At the PW91 level, Ta2NbWS8 in P2/m shows an electronic DOS in a window of about ±0.4 eV centered on the Fermi energy of 0.581 states/eV per atom.

At the rev-vdW-DF2 level, VHfTaC3 in P-3m1 (-1.6% uniaxial strain along [0001]) shows an electronic DOS in a window of about ±0.4 eV centered on the Fermi energy of 0.328 states/eV per atom.

According to DFT (PBE), CuMnSb in I-4m2 (+1% biaxial strain in the (001) plane) has an electronic DOS in a window of about ±0.4 eV centered on the Fermi energy of 0.373 states/eV per atom, a largest local spin magnetic moment μ_spin of 3.953 μ_B, a ΔE vs. the undeformed cell of 0.873 meV/atom and a mean in-plane stress σ∥ (positive = tensile) of 0.952 GPa. Experimentally, unstrained CuMnSb (cubic half-Heusler, F-43m) has an ordered moment of 3.9 μB (for Mn).

At the DFT (PBE) level, W3Mo2CrN6 in C2/m (+1.2% biaxial strain in the (001) plane) shows an electronic DOS in a window of about ±0.4 eV centered on the Fermi energy of 0.467 states/eV per atom, a spin polarisation of the electronic states near the Fermi level of 12.74 %, a largest local spin magnetic moment μ_spin of 2.077 μ_B, a ΔE vs. the undeformed cell of 5.993 meV/atom and a mean in-plane stress σ∥ (positive = tensile) of 8.041 GPa.

According to DFT (PBE), MgCuW2O8 in P2 has an electronic DOS in a window of about ±0.4 eV centered on the Fermi energy of 0.212 states/eV per atom, a spin polarisation of the electronic states near the Fermi level of -82.61 % and a largest local spin magnetic moment μ_spin of 0.623 μ_B.

At the DFT (PBEsol) level, Ti3W9Al4 in C2 (+1.6% biaxial strain in the (001) plane) shows an electronic DOS in a window of about ±0.4 eV centered on the Fermi energy of 0.730 states/eV per atom.

At the DFT (PBE) level, In3NAsSb in P3m1 shows an electronic DOS in a window of about ±0.4 eV centered on the Fermi energy of 0.149 states/eV per atom.

At the r2SCAN meta-GGA level, SnHf6Ge7 in C2/m shows an electronic DOS in a window of about ±0.4 eV centered on the Fermi energy of 0.506 states/eV per atom.

According to r2SCAN meta-GGA, WS3 in P-421m has an electronic DOS in a window of about ±0.4 eV centered on the Fermi energy of 0.582 states/eV per atom.

At the r2SCAN meta-GGA level, V2H in I4_1/amd (-3% biaxial strain in the (001) plane, other dimensions held) shows an electronic DOS in a window of about ±0.4 eV centered on the Fermi energy of 0.621 states/eV per atom and a mean in-plane stress σ∥ (positive = tensile) of -16.72 GPa.

At the DFT (PBE) level, Be12Pt in I4/mmm (+2.25% uniaxial strain along [001], other dimensions held) shows an electronic DOS in a window of about ±0.4 eV centered on the Fermi energy of 0.155 states/eV per atom, a ΔE vs. the undeformed cell of 3.948 meV/atom and a σ (uniaxial, tension positive) of 6.403 GPa.

At the DFT (PBEsol) level, Hf3TaTi2N6 in C2/m shows an electronic DOS in a window of about ±0.4 eV centered on the Fermi energy of 0.408 states/eV per atom.